Computed values

Q: What does DFT-HSE06 give for Br substituting for N (site 1 of 2) in orthorhombic ZnSiN2 [Pna21] (6.25% Br)?
A: The a is 5.344 Å, the cell parameter along the b axis is 6.377 Å, the c is 5.131 Å and the ΔV_atom/V_atom is 6.089 %.

Q: What does DFT-r2SCAN give for Hf2MoPd [#123]?
A: The a is 3.323 Å, the c is 6.544 Å, the mass per unit volume is 12.85 g cm⁻³, the average nearest-neighbor distance ⟨d_NN⟩ is 2.847 Å and the separation of the closest pair of atoms is 2.831 Å.

Task: estimate the DFT-r2SCAN result for Zr substituting for V in CV2 [P-3m1] (1 in 18).
Answer: a 2.903 Å, c 4.561 Å, average distance from the dopant site to its 3 nearest neighbors 2.189 Å and ΔV_atom/V_atom 3.199 %

Q: What does DFT-r2SCAN give for an In_B center in BCuS2 [#122] (1 in 8)?
A: The a is 5.042 Å, the c is 9.356 Å, the average distance from the dopant site to its 4 nearest neighbors is 2.395 Å and the ΔV_atom/V_atom is 5.641 %.

Task: estimate the DFT-r2SCAN result for Rh8V [#139].
Answer: a 8.047 Å, c 3.781 Å, mass per unit volume 11.86 g cm⁻³, average nearest-neighbor distance ⟨d_NN⟩ 2.632 Å and separation of the closest pair of atoms 2.607 Å

Q: What does DFT-r2SCAN give for La2Pt2Y [#127]?
A: The a is 7.948 Å and the c is 4.143 Å.

Q: What does DFT-r2SCAN give for a Ta_Zr center (next to 8 In and 4 Zr) in AuIn3Zr4 [#123] (1 in 16)?
A: The a is 3.126 Å, the c is 17.30 Å, the average distance from the dopant site to its 12 nearest neighbors is 3.105 Å and the ΔV_atom/V_atom is -0.909 %.

Q: What does DFT-r2SCAN give for Ga substituting for Zn (site 1 of 3) in HgZnSSe [Pm] (1 in 6)?
A: The a is 7.112 Å, the cell parameter along the b axis is 4.073 Å, the c is 10.20 Å, the average distance from the dopant site to its 4 nearest neighbors is 2.433 Å and the ΔV_atom/V_atom is 1.653 %.

Experiment gives CeH2O6P2 (P-3m1) a = 5.686, c = 5.61 Å (293 K, diffraction).
Task: estimate the r2SCAN+D3(BJ) result for CeH2O6P2 [#164].
Answer: a 5.745 Å, mass per unit volume 3.314 g cm⁻³ and average nearest-neighbor distance ⟨d_NN⟩ 1.544 Å

Task: estimate the DFT-r2SCAN result for Ti substituting for Nb in NbAu2 [P6/mmm] (1 in 9).
Answer: a 4.659 Å, c 2.740 Å, average distance from the dopant site to its 14 nearest neighbors 2.981 Å and ΔV_atom/V_atom -0.222 %

Q: What does DFT-r2SCAN give for AuCa4N2Sn [#38]?
A: The a is 4.935 Å, the cell parameter along the b axis is 3.544 Å, the c is 19.18 Å, the mass per unit volume is 4.988 g cm⁻³, the average nearest-neighbor distance ⟨d_NN⟩ is 2.477 Å and the separation of the closest pair of atoms is 2.379 Å.

Q: What does DFT-r2SCAN give for Si substituting for P in CuGa3P2Se2 [P-4m2] (12.5% Si)?
A: The a is 3.890 Å, the c is 11.18 Å, the average distance from the dopant site to its 4 nearest neighbors is 2.356 Å and the ΔV_atom/V_atom is 0.639 %.

Q: What does DFT-r2SCAN give for a Ge_P center in Cu3PS4 [#121] (1 in 4)?
A: The a is 5.193 Å, the c is 10.30 Å, the average distance from the dopant site to its 4 nearest neighbors is 2.233 Å and the ΔV_atom/V_atom is 1.341 %.

In the lab, Ir3Ti (Pm-3m) shows a = 3.845 Å (diffraction).
Task: estimate the DFT-r2SCAN result for Cu3Au-type Ir3Ti.
Answer: a 3.851 Å

Task: estimate the DFT-r2SCAN result for FeB2O4 [C2/c] (remark: not the ground state).
Answer: a 9.654 Å, cell parameter along the b axis 5.526 Å and c 4.408 Å

Task: estimate the DFT-HSE06 result for a Se_Te center in CdFr2Te2 [#72] (1 in 12).
Answer: a 8.117 Å, cell parameter along the b axis 15.66 Å, c 7.511 Å, average distance from the dopant site to its 2 nearest neighbors 2.703 Å and ΔV_atom/V_atom -1.261 %

Task: estimate the DFT-HSE06 result for a Sb_S center (5-fold site) in CsPS3 [#71] (1 in 18).
Answer: a 7.348 Å, cell parameter along the b axis 9.583 Å, c 9.688 Å, average nearest-neighbor distance at the doped site 2.433 Å and ΔV_atom/V_atom 2.477 %

Task: estimate the DFT-PBEsol result for a Mn_Mo center in CMo2 [#162] (1 in 18).
Answer: a 5.162 Å, c 4.718 Å, average distance from the dopant site to its 3 nearest neighbors 2.003 Å and ΔV_atom/V_atom -0.990 %

Q: What does DFT-r2SCAN give for HfMgZn2 [#225]?
A: The a is 6.494 Å, the mass per unit volume is 8.089 g cm⁻³, the average nearest-neighbor distance ⟨d_NN⟩ is 2.812 Å and the separation of the closest pair of atoms is 2.812 Å.

Q: What does DFT-HSE06 give for an O_F center in F4K2Pd [#123] (1 in 16)?
A: The a is 6.191 Å, the c is 3.509 Å, the average nearest-neighbor distance at the doped site is 1.826 Å and the ΔV_atom/V_atom is 0.612 %.

Task: estimate the DFT-r2SCAN result for Pb substituting for Ga in YScCu2Ga2 [P-3m1] (1 in 12).
Answer: a 4.280 Å, c 6.830 Å, average distance from the dopant site to its 3 nearest neighbors 2.616 Å and ΔV_atom/V_atom 1.576 %

Q: What does DFT-r2SCAN give for a Bi_Sb center in Ga2SbY [#123] (1 in 8)?
A: The a is 4.521 Å, the c is 4.323 Å, the average distance from the dopant site to its 12 nearest neighbors is 3.188 Å and the ΔV_atom/V_atom is 0.623 %.

Task: estimate the DFT-PBEsol result for CeCu3Mn4O12 [#204].
Answer: a 7.210 Å

Task: estimate the DFT-r2SCAN result for As7Ga5In3Sb [#1].
Answer: a 4.150 Å, cell parameter along the b axis 9.288 Å and c 11.09 Å